Calculated properties

With LDA, we obtain for cubic SbTe (Fm-3m, No. 225) (started as R-3m) a volume of 30.2 Å³/atom.

Calculations on monoclinic GeSSe (P2/m, No. 10) with PBE+D3(BJ) yield a bulk modulus of 39 GPa.

Calculations on La2NiHfO6 (P4/mmm) with SevenNet-l3i5 (machine-learned potential) yield a volume of 13.1 Å³/atom.

Calculations on rhombohedral lanthanum yttrium aluminum oxide LaYAl2O6 (R32, No. 155) (+2% uniaxial strain along [0001], other dimensions held) with PET-MAD-S 1.6 (machine-learned potential) yield an energy relative to the unstrained cell of 4.893 meV/atom and a uniaxial stress, positive in tension of 7.285 GPa.

Calculations on a sheet of molybdenum oxide MoO2 with RPBE yield an electron affinity of 5.68 eV.

Calculations on orthorhombic W-Pt compound WPt (Pmma, No. 51) with r²SCAN yield a density of states within about 0.2 eV of the Fermi level of 0.574 states/eV per atom and a mean Fermi velocity of 4.412 10⁵ m/s.

Calculations on Sn2Ge2SeTe3 (Cm) (+0.75% uniaxial strain along [001]) with r²SCAN yield a longest distance from Ge to its first shell of neighbours of 3.417 Å.

Calculations on trigonal Co-Ni-Cu compound Co5Ni2Cu (P3m1, No. 156) with EAM (force field) yield an elastic constant C44 of 58.34 GPa, a Poisson's ratio (Hill average) of 0.323, a longitudinal speed of sound in a polycrystal of 5.410 km/s, a transverse speed of sound in a polycrystal of 2.769 km/s and an elastic Debye temperature of 413.0 K.

With GGA-PBEsol, we obtain for orthorhombic W-Ta-Pt-Ag compound W3Ta3PtAg (Pmmm, No. 47) (-1.5% biaxial strain in the (001) plane) a density of states within about 0.2 eV of the Fermi level of 0.793 states/eV per atom, an energy relative to the unstrained cell of 8.929 meV/atom and a mean in-plane stress, positive in tension of -5.965 GPa.

Calculations on hexagonal Ni-Au-In compound NiAuIn (P63/mmc, No. 194) with PW91 yield a density of states within about 0.2 eV of the Fermi level of 0.560 states/eV per atom.

With PET-OMat-S (machine-learned potential), we obtain for trigonal Ta-Nb-Mo-Co compound Ta2NbMoCo8 (P3m1, No. 156) a bulk modulus of 206 GPa.

With LDA, we obtain for Na2TiMoO6 (R3) (remark: doubtful) a hole mass (harmonic mean over directions) of 2.231 m_e.

With GGA-PBE, we obtain for stishovite (SiO2) an energy relative to the P6322 structure of 192.7 meV/atom.

With r²SCAN, we obtain for CsCl-type CoAl (+3% uniaxial strain along [111]) a density of states within about 0.2 eV of the Fermi level of 0.386 states/eV per atom and a mean Fermi velocity of 3.265 10⁵ m/s.

Calculations on a sheet of Ga2TeSe with GLLB-SC yield an electron effective mass of 0.18 m_e.

Calculations on tetragonal GeSiC2 (P-4m2, No. 115) (-0.75% biaxial strain in the (001) plane) with PBE+D3 yield a hole mass (harmonic mean over directions) of 0.423 m_e.

Calculations on trigonal PdTeSe (P3m1, No. 156) with rSCAN yield a density of states within about 0.2 eV of the Fermi level of 0.439 states/eV per atom.

With PET-OMAD-S (machine-learned potential), we obtain for orthorhombic tungsten molybdenum oxide WMoO6 (Amm2, No. 38) (+3.6% shear strain between [100] and [010]) an energy relative to the unstrained cell of 3.384 meV/atom and a shear stress of 2.130 GPa.

Calculations on rock-salt VH (Fm-3m) with LDA (VWN) yield a density of states within about 0.2 eV of the Fermi level of 0.807 states/eV per atom and a mean Fermi velocity of 3.060 10⁵ m/s.

With MACE-MPA-0+D3(BJ) (machine-learned potential), we obtain for tetragonal strontium yttrium gallium oxide SrYGaO4 (I4mm, No. 107) (remark: without LO-TO splitting) a highest zone-center phonon of 695 cm-1.

With optB88-vdW, we obtain for tetragonal zirconium titanium oxide ZrTiO4 (P-4m2, No. 115) a calculated band gap of 2.38 eV. As measured, ZrTiO4 (alloy, Pbcn) has a band gap of 3.65 eV (diffuse reflectance at room temperature).

With r²SCAN, we obtain for rhombohedral NaAsNI (R3m, No. 160) a density of 5.123 g/cm³, a mean distance to the nearest neighbour of 2.532 Å, a lattice constant a of 3.551 Å, a lattice constant c of 21.26 Å and a mean distance from the I site to its 6 nearest neighbours of 3.100 Å.

Calculations on 2H-WSe2 (P63/mmc) (+2.4% biaxial strain in the (0001) plane) with LDA yield an energy relative to the unstrained cell of 16.34 meV/atom and a mean in-plane stress, positive in tension of 5.407 GPa.

With GGA-PBEsol, we obtain for monoclinic indium gallium aluminum antimonide In3GaAl2Sb6 (Cm, No. 8) (+1.2% uniaxial strain along [100]) (remark: doubtful: the gap is so narrow that the bands may be crossed or inverted) a calculated smallest direct gap of 0.022 eV.